Formula & Space group & System & experiment & Method & Remark & Result \\
\hline
Pb$_4$Cd$_3$SnSe$_8$ & Pm, No. 6 & neutral selenium vacancy defect (site 8 of 8), 32-site supercell & - & HSE06 & - & calculated widest gap near the Fermi level 0.688 eV; calculated gap between filled and empty levels 0.688 eV \\
K$_4$ZnBi$_2$ & C222$_1$, No. 20 & antimony dopant on a bismuth site, site fraction 1/8 & - & HSE06 & - & calculated widest gap near the Fermi level 0.983 eV; calculated gap between filled and empty levels 0.983 eV \\
Ca$_9$Sn$_3$O$_2$ & P-3m1, No. 164 & - & - & CAM-B3LYP+SOC & - & calculated widest gap near the Fermi level 2.782 eV; calculated gap between filled and empty levels 2.782 eV \\
Mg$_2$V$_2$O$_7$ & C2/m, No. 12 & fluorine dopant on an oxygen site (4-fold site), site fraction 1/21 & - & HSE06 & - & calculated widest gap near the Fermi level 2.556 eV; calculated gap between filled and empty levels 2.556 eV; net spin moment of the cell 1 μB; largest spin moment on one atom 0.763 μB \\
CsB$_3$H$_8$ & Cmcm, No. 63 & carbon dopant on a boron site (5-fold site), site fraction 1/18 & - & HSE06 & - & calculated widest gap near the Fermi level 2.648 eV; calculated gap between filled and empty levels 2.648 eV; net spin moment of the cell 1 μB; largest spin moment on one atom 0.083 μB \\
RbLiCdS$_2$ & C2/m, No. 12 & neutral lithium vacancy defect, 30-site supercell & - & HSE06 & doubtful: a missing or small moment may come from starting with too little spin, or none & calculated widest gap near the Fermi level 2.858 eV; calculated gap between filled and empty levels 0.000 eV \\
Mg2PN3 & Cmc21 & Sb substituting for P, 1 in 12 & undoped Mg2PN3 (Cmc21): band gap 5.0 eV (powder, diffuse reflectance) & HSE06 & doubtful: the cell isn't fully relaxed & calculated widest gap near the Fermi level 4.568 eV; calculated gap between filled and empty levels 4.568 eV \\
Ga4P3As & R3m & Si substituting for Ga (site 6 of 8), 1 in 24 & GaP0.75As0.25 (alloy, F-43m): band gap 2.12 eV (300 K, indirect, single-crystal epitaxial film, optical measurement) & HSE06 & doubtful & calculated widest gap near the Fermi level 1.517 eV \\
titanite-type CaAlSiO$_4$F & - & - & - & MVS & - & calculated widest gap near the Fermi level 6.524 eV; calculated gap between filled and empty levels 6.524 eV \\
BeCdSe$_2$ & P-4m2, No. 115 & neutral native beryllium interstitial, 32-site supercell & - & TPSS & - & calculated widest gap near the Fermi level 0.938 eV; calculated gap between filled and empty levels 0.938 eV \\
MgHgTe2 & C2/c & Al substituting for Mg, 12.5% Al & - & TASK & - & calculated widest gap near the Fermi level 1.223 eV; calculated gap between filled and empty levels 0.000 eV \\
Sc$_5$Ga$_2$N$_7$ & C2/m, No. 12 & neutral gallium vacancy defect, 42-site supercell & - & r²SCAN+rVV10 & - & calculated widest gap near the Fermi level 1.373 eV; calculated gap between filled and empty levels 0.000 eV \\
Al$_6$BP$_7$ & R3m, No. 160 & neutral phosphorus vacancy defect (site 6 of 7), 42-site supercell & - & r2SCAN & - & calculated widest gap near the Fermi level 0.912 eV; calculated gap between filled and empty levels 0.176 eV \\
dolerophanite (Cu$_2$SO$_5$) & - & - & - & r2SCAN & - & calculated widest gap near the Fermi level 2.025 eV; calculated gap between filled and empty levels 0.517 eV \\
Cs$_2$Ag$_2$HfSe$_4$ & C222, No. 21 & - & - & N12-SX & - & calculated widest gap near the Fermi level 2.675 eV; calculated gap between filled and empty levels 2.675 eV \\
2H delafossite AgAlO$_2$ & - & - & AgAlO2 (Pna21): band gap 2.83 eV & LDA (VWN) & - & calculated widest gap near the Fermi level 1.489 eV; calculated gap between filled and empty levels 1.489 eV \\
Pb$_4$S$_2$SeTe & P-1, No. 2 & - & - & mTASK & - & calculated widest gap near the Fermi level 1.589 eV; calculated gap between filled and empty levels 1.589 eV \\
Mg$_2$SiO$_4$ & Cmc2$_1$, No. 36 & - & Mg2SiO4 (forsterite, Pnma): band gap 7.8 eV & WC & - & calculated widest gap near the Fermi level 4.808 eV; calculated gap between filled and empty levels 4.808 eV \\
Bi$_2$Sb$_2$Se$_3$Te$_3$ & - & sulfur dopant on a selenium site (3-fold site) in a sheet, site fraction 1/6 & - & HSE06 & - & calculated widest gap near the Fermi level 0.855 eV; calculated gap between filled and empty levels 0.855 eV \\
Ga$_3$PAsSb & P3m1, No. 156 & - & - & HSE06 & - & calculated widest gap near the Fermi level 0.394 eV; calculated gap between filled and empty levels 0.394 eV \\
Lu$_2$MnSe$_4$ & I4$_1$/amd, No. 141 & hafnium dopant on a lutetium site, site fraction 1/8 & - & HSE06 & doubtful: the moment doesn't fit the electron count, so bands are partly filled on this k-mesh & calculated widest gap near the Fermi level 1.276 eV; calculated gap between filled and empty levels 0.000 eV; net spin moment of the cell 19.5 μB; largest spin moment on one atom 4.461 μB \\
monoclinic LaTaO$_4$ & - & - & - & rMS-RPBEl & - & calculated widest gap near the Fermi level 3.730 eV; calculated gap between filled and empty levels 3.730 eV \\
Cd$_2$Zn$_4$S$_3$Se$_3$ & Pmm2, No. 25 & arsenic dopant on a selenium site (site 2 of 3), site fraction 1/6 & - & HSE06 & - & calculated widest gap near the Fermi level 1.485 eV; calculated gap between filled and empty levels 0.000 eV \\
Y$_3$Sc$_2$In$_2$N$_7$ & R3m, No. 160 & neutral indium on the scandium site (site 1 of 2), 42-site supercell & - & HSE06 & - & calculated widest gap near the Fermi level 2.280 eV; calculated gap between filled and empty levels 2.280 eV \\